Computed values

Cd4TeSe3 (P-43m), holes by HSE06 + spin-orbit coupling -> Seebeck coefficient at 300 K and a carrier concentration of 1e+18 cm⁻³ 492 μV/K, Seebeck coefficient at 300 K and a carrier concentration of 1e+19 cm⁻³ 296 μV/K, Seebeck coefficient at 300 K and a carrier concentration of 1e+20 cm⁻³ 125 μV/K, Seebeck coefficient at 300 K and a carrier concentration of 1e+21 cm⁻³ 38 μV/K
ZnHf$_2$ (I4/mmm) by PBEsol + spin-orbit coupling -> resistivity ρ at 300 K 33.0 uOhm cm
cubic double perovskite TaBiBa$_2$O$_6$ by r2SCAN -> calculated lowest direct energy gap with spin–orbit effects 2.31 eV [expt.: TaBiBa2O6 (R-3): band gap 3.2 eV (film, 40 nm, optical absorption)]
Pd$_3$S (Cmcm), at a temperature of 300 K by r2SCAN (remark: metallic, and in good metals electrons carry most of the heat; the lattice part leaves out scattering by electrons, so may be too high) -> electronic thermal conductivity κ$_e$ at 300 K estimated using the Wiedemann-Franz law 24 W m⁻¹ K⁻¹, lattice thermal conductivity 2.4 W m⁻¹ K⁻¹, isotopically pure lattice thermal conductivity 2.5 W m⁻¹ K⁻¹, lattice thermal conductivity at a crystallite size of 100 nm 1.9 W m⁻¹ K⁻¹, thermal diffusivity due to phonons 1.0 mm²/s, heat capacity at constant volume (C$_v$) 2.45 MJ/(m³ K), heat-capacity-weighted mean anharmonic linewidth relative to frequency (%) 3.3
GaCa$_3$N$_3$ (P6$_3$/m), at a temperature of 300 K by r2SCAN -> cubic anharmonic force as a percentage of the harmonic force at classical thermal displacements 17, percent of heat-carrying phonon scattering due to four-phonon processes 3, coherences' conductivity κ$_C$ as a percentage of total lattice thermal conductivity 3
BaSrMn2O6 (P63/mmc), at 600 K by r2SCAN+U -> median phonon MFP for thermal transport 3.4 nm, median speed of heat-carrying phonons 2.9 km s⁻¹, median phonon lifetime (heat-carrying modes) 1.4 ps
Al$_2$CuAsSe$_2$ (I$\bar{4}$m2), holes by HSE06 + spin-orbit coupling -> Seebeck coefficient at 900 K and a carrier concentration of 1e+18 cm⁻³ 718 μV/K, Seebeck coefficient at 900 K and a carrier concentration of 1e+19 cm⁻³ 520 μV/K, Seebeck coefficient at 900 K and a carrier concentration of 1e+20 cm⁻³ 327 μV/K, Seebeck coefficient at 900 K and a carrier concentration of 1e+21 cm⁻³ 159 μV/K
HfS$_3$ (hafnium trisulfide) (Cmcm) by HSE06 -> high-frequency dielectric constant 6.22, n 2.49, n$_{max}$ − n$_{min}$ 0.484, normal-incidence reflectivity from ε$_∞$ 0.183, high-frequency polarizability α$_∞$ 12.6 Å³ per formula unit
NbAlSr$_4$O$_8$ (P2$_1$/c) by r2SCAN -> strongest infrared line wavenumber 653 1/cm, highest infrared intensity among the vibrational modes 1463 km/mol, total integrated IR intensity 11955 km/mol, frequency of the highest polar LO mode 815 1/cm
berlinite (aluminum phosphate) by r2SCAN -> position of the strongest Raman peak 224 1/cm, percentage share of the strongest Raman line in the spectrum's area 27, scattering efficiency of the strongest Raman line 21 ×10⁻⁹ per cm per sr, Raman efficiency summed over all modes 80 ×10⁻⁹ per cm per sr, mean optical dielectric constant 2.32 [expt.: electronic permittivity 2.32 (in the basal plane, optical value quoted from Weber's handbook)]
Ti4MoIr3 (I4/mmm) by PBEsol + spin-orbit coupling -> electron–phonon mass-enhancement parameter λ 0.44, relative contribution of the three lowest phonon branches to λ 35 %, superconducting transition temperature 0.49 K, anisotropic T$_c$ 0.60 K, T$_c$^McMillan 0.59 K, Allen–Dynes T$_c$ 0.60 K
SnAlCuSe$_4$ (I$\bar{4}$) by r2SCAN and r2SCAN+rVV10 (remark: signs depend on the cell's orientation) -> r41 Pockels coefficient -5.67 pm/V, r63 Pockels coefficient -5.12 pm/V, r51 Pockels coefficient -1.63 pm/V, r13 Pockels coefficient -1.19 pm/V